crystal	space group	measured	method	calculated band gap [eV]
Ta2O5 (tantalum oxide)	Pmm2, orthorhombic	Ta2O5 (Amm2): band gap 4.0 eV (powder, diffuse reflectance)	HSE06@PBE	3.97